When FeNaCs₂Br₆ (space group Fm3̄m) is calculated with PET-OMat-S (machine-learned potential) (remark: not the ground state), the bulk elastic modulus is 18 GPa.
When HgMgLi₂N₂ (space group R3m) is calculated with DFT-PBEsol, the bulk elastic modulus is 94 GPa.
We ran PET-OMat-S (machine-learned potential) on Cd₃GeTe₄ (space group Pm3̄m) and found that its bulk elastic modulus is 47 GPa.
We ran DFT-r2SCAN on In₄P₂AsSb (space group P3m1) and found that its bulk elastic modulus is 57 GPa.
We ran DFT-PBEsol on Mo₃Cr₂Nb₃ (space group Immm) and found that its bulk elastic modulus is 235 GPa.
When Zn₅RuSc (space group P4/mmm) is calculated with DFT-HSE06, the bulk elastic modulus is 86 GPa.
When Xe (space group P63/mmc) is calculated with PET-MAD-S 1.6+D3(BJ) (machine-learned potential), the bulk elastic modulus is 4 GPa. Experiment gives Xe (P63/mmc) a bulk modulus of 4.3 GPa (hcp, high-pressure phase).
We ran DFT-r2SCAN on NbZrSi₂As₂ (space group P4mm) and found that its bulk elastic modulus is 143 GPa.
We ran DFT-r2SCAN on La3Cd2Sn4 (space group C2/m) and found that its bulk elastic modulus is 54 GPa.
When CrMn2AlB4 (space group Pmmm) is calculated with DFT-r2SCAN, the bulk elastic modulus is 270 GPa.
We ran DFT-HSE06 on VZrSb (space group I4/mmm) and found that its bulk elastic modulus is 142 GPa.
We ran DFT-PBEsol on W₂ZrNbC₄ (space group P2/m) and found that its bulk elastic modulus is 333 GPa.
We ran SevenNet-0 (machine-learned potential) on Co₆Zr₂B (space group Fm3̄m) and found that its bulk elastic modulus is 170 GPa.
We ran EAM (force field) on Au₂Pt₇Cu₅W₂ (space group I4̄2m) and found that its bulk elastic modulus is 213 GPa.
When Pd₃Au (space group Cmmm) is calculated with DFT-PBEsol, the bulk elastic modulus is 196 GPa.
When CuY (space group Cmcm) (in the YAu lattice) is calculated with DFT-PBEsol, the bulk elastic modulus is 43 GPa. Measurements on unstrained CuY (Pm-3m) find a bulk modulus of 70.1 GPa (single crystal, from measured single-crystal elastic constants).
We ran r²SCAN+D3(BJ) on monoclinic indium(II) selenide (space group C2/m) and found that its bulk elastic modulus is 29 GPa. Experiment gives it a bulk modulus of 44 GPa (equation-of-state fit).
When Ir₅CoSi₃ (space group I4̄m2) is calculated with DFT-PBEsol, the bulk elastic modulus is 258 GPa.
We ran MACE-MPA-0 (machine-learned potential) on MnCo₄Fe₅ (space group P4/mmm) and found that its bulk elastic modulus is 179 GPa.
When RhYbLiSb (space group F4̄3m) is calculated with SevenNet-0 (machine-learned potential), the bulk elastic modulus is 86 GPa.
We ran DFT-r2SCAN on ordered Ta₀.₅Nb₀.₅W₃ (space group P4/mmm) and found that its bulk elastic modulus is 287 GPa.
When FeCoMn (space group Pnma) is calculated with DFT-PBEsol, the bulk elastic modulus is 315 GPa.
When HgNaF₃ (space group R3c) is calculated with PET-MAD-S 1.6 (machine-learned potential), the bulk elastic modulus is 42 GPa.
When Na₂O (sodium monoxide) (space group P4₂/mnm) is calculated with DFT-PBEsol, the bulk elastic modulus is 41 GPa. In the lab, Na2O (Fm-3m) shows a bulk modulus of 55.6 GPa (synchrotron powder X-ray diffraction in a diamond anvil cell).